When Zr2N2Te (space group P-3m1, no. 164) is calculated with DFT-PBEsol, the D(E) averaged from about 0.2 eV below to about 0.2 eV above E_F is 0.138 states/eV per atom and the energy per atom referenced to the P63/mmc structure is 3.94 meV atom⁻¹.

We ran DFT-PBEsol on ordered Zr0.5Ti0.5Pt5 (space group C2/m, no. 12) and found that its D(E) averaged from about 0.4 eV below to about 0.4 eV above E_F is 0.774 states/eV per atom.

When ZnSe (space group Fm-3m) is calculated with rev-vdW-DF2, the formation energy is -0.43 eV/atom. When ZnSe (F-43m) is measured, the formation enthalpy is -163 kJ/mol.

We ran DFT-PBEsol on YMnRh2 (space group Pmmm) and found that its V/N is 16.3 Å3/atom.

When Mn2Mg5Ga (space group Pbam, no. 55) is calculated with DFT-HSE06, the D(E) averaged from about 0.4 eV below to about 0.4 eV above E_F is 0.401 states/eV per atom, the near-E_F spin polarization is -19.43 % and the maximum site-projected spin moment is 4.521 Bohr magnetons.

When B4 MgS is calculated with TASK, the calculated minimum vertical band gap is 6.019 eV.

We ran DFT (LDA) on LaOs2Cd2C (space group P4/mmm, no. 123) and found that its V/N is 17.2 Å3/atom.

When InGaS3 (space group P6_1, no. 169) (-1% (0001) biaxial strain) is calculated with DFT-r2SCAN, the electron band mass is 0.25 m_e.

When C2Cl4N3P (space group Cmcm, no. 63) (external pressure of 1 GPa) is calculated with GW (G0W0 from PBEsol), the calculated VBM–CBM gap is 5.82 eV.

We ran DFT-PBEsol on In2CuMnS4 (space group Amm2) and found that its V/N is 21.8 Å3/atom.

We ran DFT-HSE06 on Ge4SiC (space group P3m1) (at 10 GPa) and found that its calculated VBM–CBM gap is 0.00 eV.

When Pb3ZrTi2O9 (space group Cm, no. 8) is calculated with LAK, the hole effective mass (harmonic mean over directions) is 0.601 m_e.

When Zr2TaNi4Si4 (space group Imm2, no. 44) is calculated with DFT-r2SCAN, the V/N is 13.8 Å3/atom.

When ZrSnS2Se2 (space group P3m1) (+1.2% biaxial strain in the (0001) plane) is calculated with HSE06@PBE, the calculated VBM–CBM gap is 1.43 eV.

When CdGeS2 (space group P4/mmm, no. 123) (cell parameters taken from MgGeS2) is calculated with LAK, the D(E) averaged from about 0.2 eV below to about 0.2 eV above E_F is 0.033 states/eV per atom.

We ran DFT-r2SCAN on PdTi (space group Pm-3m, no. 221) (external pressure of 16 GPa) and found that its length of lattice vector a is 3.076 angstrom, its ρ is 8.804 g/cm3, its mean distance to the closest neighbouring atom is 2.664 angstrom and its ⟨d_NN⟩ (Pd site, 8-fold coordination) is 2.664 angstrom. In experiments on PdTi (Pm-3m) at ambient pressure, a = 3.18 Å (diffraction).

We ran SG4 on MgHg3SSe3 (space group P3m1, no. 156) (remark: without LO-TO splitting) and found that its top zone-centre optical mode is 283 cm^-1.

We ran DFT-PBEsol on VF3 (space group Pm-3m, no. 221) (ferromagnetic alignment) and found that its length of lattice vector a is 3.837 angstrom, its ρ is 3.173 g/cm3 and its mean distance to the closest neighbouring atom is 1.918 angstrom. Measurements on VF3 (R-3c) find a density of 3.363 g/cm³ (292 K).

We ran rev-vdW-DF2 on CrSBr (space group Pmmn, no. 59) and found that its maximum site-projected spin moment is 2.885 Bohr magnetons, its E_MCA (positive: easy axis, negative: easy plane) is -0.028 meV atom⁻¹, its magnetocrystalline anisotropy energy density (positive for an easy axis) is -0.200 MJ/m³ and its μ_orb of the most magnetic element is -0.010 Bohr magnetons. In experiments on CrSBr (Pmmn), the ordered moment is 3.09 μB (for Cr, at 1.8 K, by neutron diffraction, on a powder).

We ran N12 on RbGeBi (space group P63mc) (remark: without LO-TO splitting) and found that its top zone-centre optical mode is 185 cm^-1.

We ran DFT-HSE06 on IrCu (space group Pm-3m) and found that its V/N is 12.9 Å3/atom.

We ran r²SCAN+D3(BJ) on In2Al2Ga2Te5Se (space group Cm, no. 8) (+3% strain applied along the [010] axis) and found that its V/N is 32.1 Å3/atom.

We ran r²SCAN+D3(BJ) on C5N4 (space group R3c, no. 161) (biaxially strained by +3% in the (11-20) plane, cell otherwise fixed) and found that its photon energy at which the absorption coefficient reaches 10 μm⁻¹ is 6.510 eV, its power reflection coefficient at 589 nm is 7.075 %, its refractive index n (λ = 589 nm) is 1.725, its extinction coefficient k at 589 nm is 0.000, its refractive index n (λ = 193 nm) is 2.572 and its extinction coefficient k at 193 nm is 0.099.

We ran DFT-r2SCAN on fcc Ta and found that its D(E) averaged from about 0.2 eV below to about 0.2 eV above E_F is 1.107 states/eV per atom and its Fermi-surface average of v_F is 5.853 10⁵ m/s.